DFT results

SnWO$_{3}$ (space group P$\bar{1}$) by r²SCAN+rVV10 => density 7.59 g/cm³, cohesive energy 5.88 eV/atom
SrCaCu$_{4}$S$_{4}$ (space group P2$_{1}$/m) by r²SCAN+rVV10 => density 4.91 g/cm³, energy above competing phases 30 meV/atom, cohesive energy 4.40 eV/atom
URe3B2 (space group P6/mmm) by r2SCAN => density 16.63 g/cm³, energy above competing phases 105 meV/atom, cohesive energy 6.97 eV/atom, states at Fermi level 0.76 per eV per atom
CoH (space group P63/mmc) by PBE => net magnetic moment 0.65 μB/atom
AgGaTe$_{2}$ (silver gallium telluride) (space group Pna2$_{1}$) by r2SCAN => volume 30.7 Å³/atom; vs measured: AgGaTe2 (I-42d): volume = 29.51 Å³/atom (diffraction)
NaGdCl4 (space group P-1) by r2SCAN => volume 25.7 Å³/atom
Li$_{6}$AlN$_{3}$ (space group C2/m) by PBE => formation energy -0.55 eV/atom
KCdBi (space group P4/nmm) by r²SCAN+rVV10 => density 6.05 g/cm³, energy above competing phases 6 meV/atom, cohesive energy 2.02 eV/atom, states at Fermi level 0.07 per eV per atom
VOF2 (space group Cc) by r²SCAN+U => volume 12.3 Å³/atom
EuBi$_{2}$ (space group Cmcm) by r2SCAN => calculated band gap 0.00 eV
Ti2Mo2AlC3 (space group P63/mmc) by PBE => net magnetic moment 0.00 μB/atom
Ag$_{3}$CuF$_{6}$ (space group P2$_{1}$/c) by r²SCAN+rVV10 => largest atomic moment 1.06 μB, magnetisation 0.00 T, lead of parallel spins over the best other order -11 meV per magnetic atom